Simulation summary

[DFT-r2SCAN] Pa2O5 [I4/m]: volume = 13.7 Å³ per atom
[DFT-r2SCAN] MoO8Zr3 [I-42m]: volume = 11.1 Å³ per atom
[DFT-r2SCAN] B2CPt2Y [I4/mmm]: volume = 12.8 Å³ per atom
[DFT-PBE] AlF6In [R-3]: volume = 13.7 Å³ per atom
[r2SCAN+rVV10] K2CuSbCl6 [Fm-3m]: volume = 26.3 Å³ per atom
[DFT-PBE] Cs5GdSe4 [Pmmn]: volume = 51.4 Å³ per atom
[DFT-r2SCAN] GaTi6Zn [Fm-3m]: volume = 16.1 Å³ per atom
[DFT-HSE06] K2HgPdF6 [Fm-3m]: volume = 17.3 Å³ per atom
[r2SCAN+rVV10] Ni2V2O7 [P-31m]: volume = 13.3 Å³ per atom [measured: Ni2V2O7 (P21/c): volume 11.33 Å³/atom (diffraction)]
[DFT-r2SCAN] Ag4Ca6Zn3 [Cmmm]: volume = 27.2 Å³ per atom
[DFT-r2SCAN] InO2Tl [P63/mmc]: volume = 15.4 Å³ per atom
[r2SCAN+rVV10] Au7MgSb [Amm2]: volume = 18.8 Å³ per atom
[DFT-r2SCAN] FeSi2W2 [Immm]: volume = 13.0 Å³ per atom
[DFT-r2SCAN] In2PtTh [Cmcm]: volume = 23.0 Å³ per atom
[DFT-r2SCAN] Cr4O11 [P1]: volume = 15.8 Å³ per atom
[DFT-PBE] Fe2O3 [Imm2]: volume = 16.0 Å³ per atom [measured: Fe2O3 (R-3c): volume 10.06 Å³/atom (diffraction)]
[DFT-PBE] RbVTe2 [R-3m]: volume = 31.4 Å³ per atom
[r2SCAN+rVV10] CdInKSb2 [I-4m2]: volume = 32.1 Å³ per atom
[DFT-PBE] Cl2Co2O5Sr3 [Immm]: volume = 16.0 Å³ per atom [measured: Cl2Co2O5Sr3 (I4/mmm): volume 15.06 Å³/atom (diffraction)]
[DFT-r2SCAN] inverse spinel Ga2MgO4 [Imma]: volume = 10.1 Å³ per atom
[DFT-r2SCAN] CN4Si2 [Aea2]: volume = 13.2 Å³ per atom
[DFT-r2SCAN] Tl2Ba2O5 [Cc]: volume = 18.4 Å³ per atom [measured: Tl2Ba2O5 (Pnma): volume 18.17 Å³/atom (diffraction)]
[r2SCAN+rVV10] GdNaS2 [R-3m]: volume = 22.8 Å³ per atom [measured: volume 23.16 Å³/atom (293 K, diffraction)]
[DFT-r2SCAN] N2Ta3 [Cmcm]: volume = 12.4 Å³ per atom